In experiments on unstrained NiFe (alloy, Fm-3m), the saturation moment per atom is 1.64 μB (magnetic induction). L10 NiFe (+2.25% [110] uniaxial strain) was studied in vdW-DF2, where its net magnetic moment equals 1.7 μB/atom.

Sc8FeCu2 intermetallic (C2/m) was studied in r²SCAN, where its density of states within about 0.4 eV of the Fermi level equals 0.690 states/eV per atom.